Simulation summary

Task: estimate the WC result for barium bismuthate in Pm-3m (pressurized to 4 GPa).
Answer: volume 16.3 Å³ per atom
Experiment gives BaBiO3 (C2/m) at ambient pressure a volume of 16.35 Å³/atom (diffraction).